Simulation summary

* Ga₄Al₂P₃Bi₃ (space group P4̄m2, #115): PBE mean atomic volume 26.5 Å³/atom
* K-In-Bi compound K₃In₃Bi₂ (space group P6̄m2, #187): HSE06+D4 calculated energy gap 0.00 eV
* MgSn₅O₆ (magnesium tin oxide) (space group P4mm, #99), -1.2% biaxial strain in the (001) plane: revPBE+D3 calculated E_g^dir 1.536 eV
* Sc₅InN₆ (scandium indium nitride) (space group Cmmm, #65), +1.5% shear strain between [100] and [001]: PBE average nearest-neighbor distance ⟨d_NN⟩ 2.244 Å, shortest bond length from In to its first coordination sphere 2.275 Å, d_max from In to its first coordination shell 2.358 Å
* zinc selenide (ZnSe) (space group P6₃mc, #186), on the lattice of ZnS: MACE-MPA-0+D3(BJ) (machine-learned potential) lowest optical phonon frequency at Γ (imaginary shown as negative) 27.66 cm⁻¹
* B₂Al₂P₃As (space group Amm2, #38): PET-OMAD-S+D3(BJ) (machine-learned potential) enthalpy of formation -0.17 eV atom⁻¹
* Ba₂H₃NO₆ (space group P6̄2m, #189), +3.6% biaxial strain in the (0001) plane: GW (G0W0@PBE) calculated E_g^dir 6.166 eV
* ordered Mg₀.₅Zn₀.₅O (space group P3m1, #156), on the lattice of CdZnO2: B3LYP calculated E_g^dir 3.174 eV [observed: Mg0.5Zn0.5O (alloy, P63mc): band gap 4.5 eV (film)]
* Mg₆SeTe₅ (space group Cmmm, #65), +0.8% biaxial strain in the (001) plane: LDA mean atomic volume 25.3 Å³/atom
* B₂PSb (space group R3m, #160): PBEsol enthalpy of formation 0.13 eV atom⁻¹
* hafnium carbide (HfC) (space group P6₃/mmc, #194): LDA (remark: doubtful) mean carrier speed at the Fermi energy 4.625 10⁵ m/s
* HfPtNi₂Si₄ (hafnium platinum nickel silicide) (space group Pm, #6): PET-OMat-S (machine-learned potential) B_0 150 GPa
* NiZrGeSi (space group Pmn2₁, #31): PET-OMat-S (machine-learned potential) enthalpy of formation -0.50 eV atom⁻¹
* NbTi₃O₈ (niobium titanium oxide) (space group P2/m, #10): revPBE mean atomic volume 11.2 Å³/atom
* PbCs₂GeI₆ (space group P4/mmm, #123): PBE directionally averaged hole effective mass (harmonic mean) 0.114 m0
* ordered ReS₀.₅Se₁.₅ (space group P3m1, #156), on the lattice of W2SSe3: rVV10 density of electronic states g(E) within roughly 0.2 eV on either side of the Fermi level 0.815 states/eV per atom
* NaNbN2 (space group R-3m), +3% biaxial strain in the (0001) plane, other dimensions held: SCAN directionally averaged hole effective mass (harmonic mean) 0.306 m0, energy relative to the unstrained structure 29.19 meV atom⁻¹, mean in-plane stress (negative in compression) 12.93 GPa
* Fe-Au-Ni compound Fe₂AuNi (space group P2/m, #10): optB88-vdW calculated energy gap 0.00 eV
* CaCoO₂ (calcium cobalt oxide) (space group P4/mmm, #123): r2SCAN calculated energy gap 0.00 eV
* lanthanum aluminate (LaAlO₃) (space group R3̄, #148): PBEsol mean atomic volume 12.3 Å³/atom [observed: LaAlO3 (Pm-3m): volume 11.08 Å³/atom (diffraction)]
* YAl5N6 (space group R32): PBE enthalpy of formation -1.24 eV atom⁻¹
* ordered GaP₀.₂As₀.₈ (space group I4̄, #82): PET-OMat-S (machine-learned potential) elastic constant C44 51.22 GPa, Poisson's ratio (Hill) 0.237, empirical Vickers hardness estimate 6.071 GPa, polycrystalline P-wave velocity 4.896 km s⁻¹, polycrystalline transverse sound velocity 2.875 km s⁻¹, elastic Debye temperature θ_D 332.7 K
* RuCo₃Si₈ (ruthenium cobalt silicide) (space group Cmmm, #65), at 10 GPa: PBE mean atomic volume 12.7 Å³/atom
* Cd8S3Te5 (space group P3m1), -1% uniaxial strain along [0001]: Stillinger-Weber (force field) mean atomic volume 30.2 Å³/atom